First-principles data

When TiB2 (P6/mmm) is measured, the resistivity is 7 μΩ cm. Within r2SCAN, AlB2-type titanium diboride is found to have a resistivity at 300 K of 6.9 μΩ cm.
As measured, Ta0.4W0.6 (alloy, Im-3m) has a resistivity of 22.5 μΩ cm (polycrystal, powder metallurgy, read from smoothed curve). the Ta-W compound Ta2W3 in R-3m was studied in PBEsol, where its resistivity at 300 K equals 4.9 μΩ cm.
In the lab, unstrained AuAl2 (Fm-3m) shows a resistivity of 8 μΩ cm (295 K, quoted from Jan et al.). Within PBEsol, purple plague (AuAl2) in Fm-3m (+2% (001) biaxial strain) is found to have a resistivity at 300 K of 6.2 μΩ cm.
RhIrAl2 in P4/mmm (on the lattice of RhNiAl2) was studied in PBEsol, where its resistivity at 300 K equals 4.8 μΩ cm.
When Au (Fm-3m) is measured, the resistivity is 2.35 μΩ cm (fcc, 293 K). Within r2SCAN, fcc gold is found to have a resistivity at 300 K of 2.9 μΩ cm.
the Au-Pd-In compound AuPd2In in P-3m1 (at the lattice parameters of AuAg2In) was studied in PBEsol, where its resistivity at 300 K equals 13.4 μΩ cm.
Within PBEsol, the Nb-Co-Ga compound NbCo2Ga in P4/mmm is found to have a resistivity at 300 K of 16.7 μΩ cm.
Measurements on unstrained HfB2 (P6/mmm) find a resistivity of 8.8 μΩ cm (293 K). AlB2-type hafnium diboride in P6/mmm (-2.4% [0001] uniaxial strain) was studied in PBEsol, where its resistivity at 300 K equals 4.6 μΩ cm.